First-principles data

| crystal | space group | system | expt. | method | cell volume per atom [Å³/atom] |
|---|---|---|---|---|---|
| LaBi3Ni4O12 | P1 | - | - | r2SCAN+U | 11.8 |
| LiNiMnO4 | Imma | - | - | hybrid DFT (HSE06) | 9.4 |
| KScHBP2O9 | P-1 | - | volume = 11.97 Å³/atom (295 K, diffraction) | DFT (r2SCAN) | 12.0 |
| Cu2CdSiTeS3 | Cm | - | - | hybrid DFT (HSE06) | 21.4 |
| Zr2Ti2C3 | C2/m | - | - | DFT (r2SCAN) | 13.4 |
| La3BiS6 | P2_1/m | - | - | DFT (r2SCAN) | 24.9 |
| Cu7Au | P4/mmm | - | - | r2SCAN+rVV10 | 12.1 |
| DyVO3 | Pnma | - | - | r2SCAN+U | 11.2 |
| La2Cu3 | Cmcm | - | - | DFT (r2SCAN) | 22.4 |
| Sc3Hf5N8 | R-3m | - | - | DFT (r2SCAN) | 11.5 |
| α-germanium monoselenide | - | - | volume = 22.57 Å³/atom (diffraction) | r2SCAN+rVV10 | 23.6 |
| ytterbium monoxide | Fm-3m | - | volume = 14.35 Å³/atom (diffraction) | DFT (r2SCAN) | 13.6 |
| ditungsten nitride | P6_3/mmc | - | - | DFT (PBEsol) | 12.0 |
| Ca8HfSn15O40 | Cm | - | - | hybrid DFT (HSE06) | 14.2 |
| HoNi2Al5 | Immm | - | - | DFT (r2SCAN) | 16.0 |
| Y5Te7 | C2/m | - | - | DFT (r2SCAN) | 34.1 |
| tungsten digermanide | Pnma | - | - | revTPSS | 15.5 |
| Y5Sn3 | P6_3/mcm | - | volume = 28.03 Å³/atom (diffraction) | r2SCAN+rVV10 | 28.3 |
| Ni2Pt5Si | Pbam | - | - | DFT (r2SCAN) | 13.9 |
| SmCu4P2 | P4_2/mnm | - | - | DFT (r2SCAN) | 14.4 |
| HfZr5C5 | C2/m | nonmagnetic calculation | - | DFT (r2SCAN) | 14.2 |
| tin(II) bromide iodide | Pnma | - | - | r2SCAN+rVV10 | 34.2 |
| Sc2TiRh5B2 | P4/mbm | - | - | DFT (r2SCAN) | 13.4 |
| Ce2Rh3Bi5 | Cmc21 | - | - | DFT (r2SCAN) | 24.4 |
| AgCu8Hg4Si3Te8Se8 | C2 | - | - | r2SCAN+rVV10 | 25.0 |
| Sr8Y3Cu8Nb4SiO32 | P1 | - | - | DFT (r2SCAN) | 12.4 |
| BeCdGe2Sb4 | I-4 | - | - | DFT (r2SCAN) | 28.4 |
| DyCd5 | Cmmm | - | - | DFT (r2SCAN) | 22.6 |
| SrGa2B2O7 | Cmcm | - | volume = 11.67 Å³/atom (diffraction) | r2SCAN+rVV10 | 11.5 |
| Bi3Cd5O12 | R-3 | - | - | DFT (r2SCAN) | 14.6 |
| FeNi31 | I4/mmm | - | - | DFT (r2SCAN) | 10.6 |
| HgZnO2 | R-3m | no spin | - | r2SCANh | 13.4 |